r2SCAN+SOC gives Cd1 Pt2 Sr1 Zn1 (No. 119) a computed band gap Eg of 0.0 eV.

DFT (PBEsol) gives valentinite (Sb2O3) a volume of 16 Å^3/atom. As measured, it has a volume of 16.50 Å³/atom (diffraction).

DFT (PBEsol) gives delafossite CuInO2 (No. 166) (strained +1.2% in shear between [0001] and [1-100]) a strain energy of 0.110 meV/atom and a τ of 0.215 GPa.

PET-OMAD-S (machine-learned potential) predicts that Hf2 K1 N3 (No. 164) has an incompressibility of 141 GPa.

DFT-LDA gives Ga1 Si2 Y2 (No. 71) an average DOS within approximately ±0.2 eV of the Fermi level of 0.500 states/eV per atom.

DFT (PBEsol) predicts that TiRhCo4 (F-43m) has a formation enthalpy of -0.2 eV/atom.

GFN1-xTB (tight binding) predicts that Se1 Zr2 (No. 194) ((11-20) in-plane biaxial strain of +0.5%) (remark: doubtful: it relaxed to a cell whose proportions differ from the given one's by over 8%) has a volume of 27 Å^3/atom. As measured, unstrained Se1 Zr2 (Pnnm) has a volume of 19.98 Å³/atom (diffraction).

MACE-MPA-0 (machine-learned potential) predicts that Mn2 Ta3 Ti4 V1 (No. 38) has an incompressibility of 145 GPa.

PET-OMat-S (machine-learned potential) predicts that Bi3 Sb1 Ti4 Zr4 (No. 38) has a volume of 22 Å^3/atom.

HSE06 hybrid DFT predicts that Ru1 V2 (No. 164) (constrained to the Ta2Ru lattice) has an average DOS within approximately ±0.2 eV of the Fermi level of 0.406 states/eV per atom.

r2SCAN meta-GGA gives Cd3Se2Te (C222) a density of 5.582 g/cm3, a mean nearest-neighbour (NN) spacing of 2.691 Å, a unit cell dimension a of 6.282 Å, a lattice parameter b of 18.81 Å, a unit-cell parameter c of 6.270 Å and an average distance from the Cd site to its 4 nearest neighbors of 2.719 Å.

rev-vdW-DF2 gives Al2 Ba1 Zn2 (No. 139) (remark: without LO-TO splitting) an ω_max(Γ) of 213 cm⁻¹.

HISS gives ramsdellite TiO2 (No. 62) a volume of 11 Å^3/atom. When it is measured, the volume is 11.43 Å³/atom (diffraction).

HSE06 hybrid DFT gives Hg2Zn3S2Te3 (R3m) (+4.5% shear strain between [1-100] and [11-20]) a strain energy of 4.167 meV/atom and a τ of 1.042 GPa.

DFT (PBEsol) gives N3 W2 Zr1 (No. 155) a bulk resistivity at room temperature of 35 μΩ cm.

r2SCAN meta-GGA predicts that Mo1 N3 Sc1 (No. 26) (remark: without LO-TO splitting) has an ω_max(Γ) of 914 cm⁻¹.